Calculated properties

Within LDA, MgFe2O4 (Fd-3m) (remark: not the ground state) is found to have a mean density of states in a window of roughly ±0.4 eV centred on EF of 0.488 states/eV per atom, a spin polarisation near the Fermi level of 2.15 % and a maximum spin magnetic moment on a single atom of 4.092 μB. Experiment gives it an ordered moment of 2.48 μB (spinel, for Fe, Fe3+ on octahedral B site, 14 mol% Mg on A sites, neutron diffraction).
orthorhombic AuCoMg (Amm2, no. 38) was studied in r²SCAN, where its N(EF) equals 0.469 states/eV per atom, its spin polarisation near the Fermi level equals -33.70 % and its maximum spin magnetic moment on a single atom equals 1.923 μB.
Within PBEsol0, trigonal Cd3SSeTe (P3m1, no. 156) (+3% biaxial strain in the (0001) plane, other dimensions held) is found to have a calculated E_gap of 1.2 eV.
rhombohedral Al4NiRu (R-3m, no. 166) (+1% biaxial strain in the (10-10) plane) was studied in PET-OMat-S (machine-learned potential), where its V/N equals 16 Å^3/atom.
rutile O2Ta (at 6 GPa) was studied in WC, where its calculated E_gap equals 0.0 eV. In the lab, O2Ta (P42/mnm) shows a band gap of 0.3 eV (film, spectroscopic ellipsometry).
cubic HfIr3 (Pm-3m, no. 221) was studied in PBEsol, where its minimum optical phonon frequency ω_min at the Γ point (imaginary modes negative) equals 135.8 cm^-1.
cubic double perovskite CoO6Pb2Te (+2% biaxial strain in the (001) plane) was studied in PBE (remark: not the ground state), where its magnetic moment per atom equals 0.3 μB per atom.
tetragonal Ca2LaNaO12Ti4 (P-42m, no. 111) was studied in PBE (remark: without LO-TO splitting), where its top zone-centre optical mode equals 800 cm^-1.
rhombohedral AsBrZn2 (R3m, no. 160) was studied in HSEsol, where its calculated smallest direct gap equals 0.260 eV.
Within PBE, orthorhombic AlAsGa2P2 (Imm2, no. 44) is found to have a formation energy from the elements of -0.4 eV per atom.
CoCu2Al (R-3m) was studied in PBEsol, where its formation energy from the elements equals 0.1 eV per atom.
Ba2TiNbO6 (P4/mmm) (on the lattice of Sr2TiNbO6) was studied in r²SCAN, where its N(EF) equals 0.201 states/eV per atom.